Computed values

- stishovite (silica): HSE06@PBE calculated band-gap energy 7.3 eV [lab value: optical gap 8.75 eV (single crystal, 290 K, optical absorption threshold)]
- Sn2SSe, sheet: PBEsol calculated band-gap energy 0.9 eV